At the HSE12 level, MgPtSn in F-43m shows a mean atomic volume of 21 A^3/atom.
At the DFT-r2SCAN level, Sn2Ge4Se2Te3S in Cm shows a mean atomic volume of 27 A^3/atom.
At the WC level, zinc blende aluminium phosphide ((110) biaxial strain, ε = -1%) shows a mean atomic volume of 20 A^3/atom.
According to PET-MAD-S 1.6 (machine-learned potential), Mg2HgSn in Fm-3m has a mean atomic volume of 22 A^3/atom.
At the r2SCAN+SOC level, Hf2TiNbN4 in P2/m shows a mean atomic volume of 11 A^3/atom.
At the DFT-r2SCAN level, InAlSe3 in R32 shows a mean atomic volume of 23 A^3/atom.
At the HISS level, Nb2Ni4Al3Ge3 in I4/mmm (at 10 GPa) shows a mean atomic volume of 13 A^3/atom.
At the DFT-r2SCAN level, Sc3CuIn2Al3 in P-62m shows a mean atomic volume of 19 A^3/atom.
According to PET-MAD-S 1.6 (machine-learned potential), Sr2TeF2 in I4/mmm has a mean atomic volume of 23 A^3/atom.
At the r2SCAN0 level, ordered Sn0.75Ge0.25O2 in Immm shows a mean atomic volume of 11 A^3/atom.
According to DFT-r2SCAN, Y3Cu2Ag in P4/mmm has a mean atomic volume of 22 A^3/atom.
At the DFT-PBEsol level, ordered TlCl0.4Br0.6 in C2/m shows a mean atomic volume of 34 A^3/atom.
At the SevenNet-l3i5 (machine-learned potential) level, ordered Ga0.25In0.75As in P-3m1 shows a mean atomic volume of 23 A^3/atom.
At the DFT-r2SCAN level, K2NaOBr in P4/mmm shows a mean atomic volume of 25 A^3/atom.
According to DFT-PBEsol, Al5PAsSb3 in Imm2 (at 1 GPa) has a mean atomic volume of 26 A^3/atom.
According to MACE-MPA-0 (machine-learned potential), powellite (calcium molybdate) ((001) biaxial strain, ε = -1%) has a mean atomic volume of 14 A^3/atom. When unstrained CaMoO4 (I41/a) is measured, the volume is 12.98 Å³/atom (diffraction).